Calculated properties

Compound  Symmetry  Case  Theory  Remark  Result  experiment
Ga2AsSb  P1  In substituting for Ga (site 8 of 8), 1 in 16  DFT-LDA  doubtful: it includes the strain energy of another functional's geometry  substitutional energy 0.3 eV  -
MgScRhPd (110) surface  F-43m, no. 216  11.2 Å thick  HSE06 hybrid DFT  doubtful: it includes the strain energy of another functional's geometry  γ_surf 1.4 J/m²  -
ThSi2-type yttrium disilicide  I41/amd, no. 141  point defect Ta(Y), 5.56% Ta-doped  rev-vdW-DF2  -  DOS near E_F (about ±0.4 eV) 0.444 states/eV per atom  -
V3Mo (110) surface  Cmcm, no. 63  9.8 Å thick  HSEsol  -  electron work function 4.1 eV  -
PtNiS4  P2/m  sheet, 1 layer  r2SCAN+D3(BJ)  -  E_vac − E_CBM 5.5 eV  -
LiSrAs  Pnma, no. 62  -  HSE06 hybrid DFT  -  volume per atom 23 Å³/atom  volume = 23.13 Å³/atom (295 K, diffraction)
CoTiO3  R-3  (0001) surface, 9.2 Å film  rigid-ion Morse (force field)  -  γ_surf 1.0 J/m²  -
Al5Si  P31m, no. 157  point defect Sb(Si), 1 in every 12 substituted  optB88-vdW  -  DOS near E_F (about ±0.4 eV) 0.431 states/eV per atom  -
PdNiCuGa  I-4m2, no. 119  -  HSE06 hybrid DFT  -  DOS near E_F (about ±0.4 eV) 0.223 states/eV per atom  -
CsFe2Se3  Cmcm  -  HISS  -  net magnetization 1.0 μB/atom  -
Sn4S3Se3Te2  Pm, no. 6  point defect Vac(Sn) (q = 0) (next to 2 S and 4 Se), 24 atoms per supercell, pure elements as reference  HSE06+D3(BJ)  doubtful: it includes the strain energy of another functional's geometry  defect formation enthalpy ΔH_f 3.8 eV  -
L12 AuCu3  Pm-3m  Mg substituting for Cu, 1 in 24  r2SCAN meta-GGA  -  a-axis length 3.752 Å; mean dopant–neighbour distance over the 12 closest atoms 2.697 Å; change in average atomic volume 1.194 %  -
Al3BNP3 (010) surface  Cm, no. 8  8.7 Å thick  DFT (PBEsol)  -  γ_surf 0.6 J/m²  -
Cs2PdH2 (001) surface  Pnnm, no. 58  10.8 Å thick  DFT (PBEsol)  -  ionization potential (IP) 3.0 eV  -
CaH2O2  P-3m1, no. 164  point defect Li(i) (q = 0), 70 atoms per supercell, pure elements as reference  DFT (PBEsol)  -  defect formation enthalpy ΔH_f 0.9 eV  -
rock-salt HfN  Fm-3m  -  r2SCAN meta-GGA  -  a-axis length 4.526 Å  a = 4.518 Å (fcc)
Ba2AuSb  -  (110) surface slab, around 12 Å in thickness, indices relative to the ordered structure's axes  HSE06 hybrid DFT  -  calculated minimum direct band gap 0.968 eV  -
Sc5GeS5  -  (100) film, about 11 Å thick (on the ordered crystal's own axes)  HSE06 hybrid DFT  -  DOS near E_F (about ±0.2 eV) 0.288 states/eV per atom  -
K4MgCdSn2  P-6m2, no. 187  -  DFT (PBEsol)  -  volume per atom 35 Å³/atom  -
SnSeTe (110) surface  Pnma, no. 62  7.8 Å thick  vdW-DF3-opt2  doubtful: it includes the strain energy of another functional's geometry  γ_surf 0.3 J/m²  -
LiCrSe2 (11-20) surface  R-3m, no. 166  7.3 Å thick  PBEsol+DMFT  -  highest long-lived on-site d-electron moment in the paramagnetic (PM) phase 3.288 Bohr magnetons; largest instantaneous d-shell moment m_inst 3.493 Bohr magnetons  -
GeSb2Te4 (GST124)  R3m, no. 160  ultrathin sheet, 1-layer  HSE06 hybrid DFT  -  calculated minimum direct band gap 0.754 eV  -
Co2NiGa3  P4/mmm, no. 123  -  r2SCAN meta-GGA  -  volume per atom 12 Å³/atom  -
ordered Ga0.5Al0.5P  C2, no. 5  point defect Pb(Ga) (site 3 of 3), 1 in every 9 substituted  HSE06 hybrid DFT  doubtful: it includes the strain energy of another functional's geometry  substitutional energy 2.6 eV  -
ZnInSn  F-43m, no. 216  -  HISS  -  DOS near E_F (about ±0.4 eV) 0.369 states/eV per atom  -
MgZn3O4  C2/m  (001) surface, 11.1 Å film  HSE06 hybrid DFT  -  ⟨d_NN⟩ 1.908 Å; geometric slab thickness excluding atomic radii 8.791 Å; minimum distance between any two atoms 1.844 Å  -
ordered ReS0.5Te1.5  P-1, no. 2  ultrathin sheet, 2-layer stack  r2SCAN+D3(BJ)-ATM  -  E_vac − E_CBM 4.0 eV  -
Ta5Rh4Pd  P4/mmm  (101) surface, 5.6 Å film  HSE06 hybrid DFT  doubtful: it includes the strain energy of another functional's geometry  γ_surf 2.7 J/m²  -
V5GaGe2 (101) surface  I4/mcm, no. 140  10.6 Å thick  SOGGA  -  DOS near E_F (about ±0.2 eV) 0.878 states/eV per atom  -
WAlO4  Cmmm, no. 65  point defect Lu(W), 25% Lu-doped  v2-sregTM  -  DOS near E_F (about ±0.4 eV) 0.127 states/eV per atom  -
Ca2GeSiN4  I-4, no. 82  point defect Bi(Si), 1 in every 4 substituted  r2SCAN meta-GGA  -  a-axis length 5.349 Å; c-axis length 7.515 Å; mean dopant–neighbour distance over the 4 closest atoms 2.215 Å; change in average atomic volume 6.784 %  -
FeB-type YCu  Pnma, no. 62  point defect Vac(Cu) (q = 0), supercell of 32 atoms  HSE06 hybrid DFT  -  DOS near E_F (about ±0.4 eV) 0.595 states/eV per atom  -